First-principles data

HSE06 run on Cd3BeSe4 (space group P-43m) finished: theoretical least direct gap = 2.12 eV, theoretical band gap with spin-orbit coupling = 1.98 eV
r²SCAN run on tetragonal CuPbOSe (space group P4/nmm) finished: least plasma energy over polarisations = 1.30 eV, ratio of the second-greatest to the greatest of the three principal plasma energies = 1, share of sunlight that a flat surface absorbs = 67 %, transmittance of daylight through a film 200 nm thick = 7 %, plasmonic quality −ε1/ε2 at 555 nm = 0.00, reflectance at 555 nm = 14 %
r2SCAN+rVV10 run on triclinic In₃ZnAsSe₄ (space group P1) finished: shear modulus = 20 GPa, Young's modulus = 51 GPa
Boltzmann equation in r2SCAN+rVV10 run on orthorhombic Be₂ZnSe₃ (space group Imm2), temperature: 300, grain: 20 finished: mean lattice thermal conductivity at 300 K by the Boltzmann equation in r2SCAN = 24.79 W/(m K), lattice thermal conductivity in its worst direction at 300 K by the Boltzmann equation in r2SCAN = 21.04 W/(m K), ratio of the best direction's lattice thermal conductivity to the worst's at 300 K by the Boltzmann equation in r2SCAN = 1.43, mean width of the phonons, as a share of their frequency, at 300 K by the Boltzmann equation in r2SCAN = 0.49 %, share of the lattice thermal conductivity that is tunnelling between modes at 300 K by the Boltzmann equation in r2SCAN = 0.51 %, mean lattice thermal conductivity in r2SCAN with dispersion forces at 300 K in grains of 20 nm = 4.8 W/(m K)
HSE06 run on monoclinic Al₂Mg₄Te₇ (space group C2) finished: theoretical least direct gap = 2.93 eV
r²SCAN run on tetragonal BiZn₂Sb₃ (space group P4₁) finished: bulk modulus = 42 GPa
r²SCAN run on tetragonal TiScSbO₆ (space group P4₂nm), temperature: 300, grain: 20 finished: lattice thermal conductivity along c at 300 K by the Boltzmann equation in r2SCAN = 12.88 W/(m K)
r²SCAN run on ZrSn2O6 (space group Pnnm), temperature: 300 finished: lattice thermal conductivity in its best direction at 300 K by the Boltzmann equation in r2SCAN = 37.44 W/(m K), mean lattice thermal conductivity with one isotope of each element at 300 K by the Boltzmann equation in r2SCAN = 27.63 W/(m K), share of the heat-carrying phonons' scattering that is by four-phonon collisions at 300 K by the Boltzmann equation in r2SCAN = 3.8 %, free path beyond which half of the heat is carried at 300 K by the Boltzmann equation in r2SCAN = 69.4 nm, lattice thermal conductivity along a at 300 K by the Boltzmann equation in r2SCAN = 19.47 W/(m K), lattice thermal conductivity along b at 300 K by the Boltzmann equation in r2SCAN = 23.47 W/(m K)
r2SCAN+D4 with the gap of HSE06, with independent particles run on trigonal Ag₄Li₂Te₃ (space group P3̄m1) finished: film's extinction coefficient k at 248 nm = 1.67, film's refractive index n at 248 nm = 2.69
HSE06 run on MnGeN2 (space group I-42d) finished: theoretical band gap = 2.66 eV; vs experiment: MnGeN2 (Pna21): band gap = 2.5 eV (powder, diffuse reflectance)
Boltzmann equation in r2SCAN run on orthorhombic Rh₂V₂Ge₉ (space group Imm2), temperature: 300 finished: mean lattice thermal conductivity in r2SCAN at 300 K = 12.5 W/(m K), mean width of the phonons, as a share of their frequency, at 300 K by the Boltzmann equation in r2SCAN = 0.52 %, share of the lattice thermal conductivity that is tunnelling between modes at 300 K by the Boltzmann equation in r2SCAN = 2.25 %
Eliashberg theory (on r2SCAN's linear response, with PBEsol's spin-orbit correction) run on orthorhombic Hf₃Se (space group Cmcm) finished: product of λ and the phonons' mean square energy in r2SCAN, with any correction for spin-orbit coupling = 73 meV², logarithmic mean energy of the phonons that couple in r2SCAN, with any correction for spin-orbit coupling = 10.9 meV